Within r2SCAN linear response, magnesium ferrite [Imma] (transition: Curie) is found to have a paramagnetic Curie temperature θp from linear-response theory of -1232 K and a magnon bandwidth from linear-response theory of 131 meV. Within r2SCAN, ThZnSbN [P4/nmm] is found to have a magnetization M of 0.00 Bohr magnetons per atom. Li2PdTl [I4/mmm] was studied in r2SCAN, where its magnetization M equals 0.00 Bohr magnetons per atom. Within r2SCAN, Li2BeSi5N8 [P1] is found to have a ΔEf of -1.28 eV/atom. Ba2CoO4 [P21/c] was studied in PBE0, where its ΔEf equals -2.15 eV/atom. Within PBEsol, eta-Ni3Ti is found to have a density ρ of 8.26 g/cm3 and a density of states at the Fermi energy of 0.18 per eV per atom. LiFeS2 [Cm] was studied in r2SCAN, where its magnetization M equals 0.00 Bohr magnetons per atom. Within r2SCAN+rVV10, Ga2O11Si4 [P1] is found to have a magnetization M of 0.00 Bohr magnetons per atom. Within r2SCAN+rVV10, silver hexachlororhenate(IV) [R-3] is found to have a density ρ of 5.04 g/cm3, an E_compound − E_competing phases of -38 meV per atom and a cohesive energy (E_coh) of 3.30 eV/atom. Within r2SCAN, potassium tricyanomethide [P-1] is found to have a ΔEf of 0.09 eV/atom. Within r2SCAN+U, F4LiMo [P21/c] is found to have a ΔEf of -2.91 eV/atom. LiMoN2 [P63/mmc] was studied in r2SCAN, where its ΔEf equals -0.64 eV/atom. Experimentally, LiMoN2 (R3) has a formation enthalpy of -390 kJ/mol (high-temperature calorimetry).